Crystal & Symmetry & measured & Method & Cell volume per atom [Å³/atom] \\
\hline
Bi$_{2}$GeTeO$_{8}$ & P$\bar{1}$ & - & r²SCAN & 12 \\
Ti3P-type Nb$_{3}$Si & P4$_{2}$/n & volume = 16.95 Å³/atom (diffraction) & r²SCAN & 17 \\
La3ZnAlSeS6 & P63 & - & r²SCAN+rVV10 & 24 \\
NiIr$_{2}$Ge$_{6}$ & Immm & - & r²SCAN & 17 \\
Be$_{2}$In$_{3}$Al$_{2}$Si$_{2}$N$_{9}$ & Pna2$_{1}$ & - & HSEsol & 11 \\
Cu15O16 & P-1 & - & r²SCAN+U+rVV10 & 10 \\
BaTbCuTeS$_{2}$ & Pnma & - & r²SCAN & 26 \\
Ti5Re3Ru & I4mm & - & r²SCAN & 15 \\
Mg2SnO4 & Pbam & - & r²SCAN & 11 \\
CsSr$_{2}$LaRu$_{4}$Ir$_{4}$Si$_{4}$As$_{4}$ & P4/mmm & - & r²SCAN & 20 \\
Ba$_{4}$Zr$_{3}$O$_{8}$Se$_{2}$ & I4/mmm & - & r²SCAN & 18 \\
RbLa$_{3}$Hf$_{4}$Sb$_{2}$Te$_{2}$O$_{24}$ & P$\bar{3}$ & - & r²SCAN & 15 \\
GdLuO$_{3}$ & Pnma & - & r²SCAN & 14 \\
Al3TeSeS & P-1 & - & HSEsol & 27 \\
LiLu$_{2}$BiO$_{6}$ & P2$_{1}$/c & - & r²SCAN & 13 \\
CsTi2OTe2 & P4/mmm & - & r²SCAN+rVV10 & 25 \\
Be$_{15}$Sn$_{2}$Ge$_{15}$N$_{32}$ & P1 & - & r²SCANh & 10 \\
beta-Li$_{3}$TaO$_{4}$ & C2/c & volume = 9.39 Å³/atom (diffraction) & HSE06 & 9 \\
Hf3Ti3Ru8Sn2 & Pm-3m & - & r²SCAN+rVV10 & 16 \\
SrAgAsO$_{4}$ & Cmcm & - & HSE06 & 15 \\
HfSb2O5 & Pbcn & - & HSE06 & 16 \\
OI-TiO$_{2}$ & - & volume = 10.72 Å³/atom (diffraction) & r²SCAN & 9 \\
ZnGaPS & Pca21 & - & HSEsol & 20 \\
Ta14O17 & I4/mmm & - & r²SCAN & 14 \\
NiPtSi$_{4}$ & P4/mmm & - & r²SCAN & 15 \\
PdSn$_{4}$Te$_{4}$ & R3m & - & r²SCAN+rVV10 & 31 \\
zinc-blende GaAs & F-43m & volume = 22.59 Å³/atom (diffraction) & HSE06 & 23 \\
La$_{3}$GeTe$_{2}$ & P$\bar{3}$m1 & - & rev-vdW-DF2 & 33 \\
Sc$_{2}$Mo$_{3}$O$_{12}$ & Ia$\bar{3}$d & - & r²SCAN & 17 \\
SmTcGe & P4/nmm & - & r²SCAN & 20 \\
K$_{3}$Sc$_{4}$Zr$_{8}$O$_{8}$N$_{8}$ & R3m & - & r²SCAN & 13 \\
Cs$_{6}$Rb$_{3}$Al$_{3}$H$_{4}$F$_{14}$ & Immm & - & r²SCAN & 18 \\